DFT results

With r²SCANh, we obtain for baghdadite (ZrCa3Si2O9) a computed least direct gap of 6.25 eV.
Calculations on Al2Mn3Si3O12 garnet with r²SCAN+U yield a volume of 10 Å³ per atom. In the lab, Al2Mn3Si3O12 (Ia-3d) shows a volume of 9.81 Å³/atom (348 K, diffraction).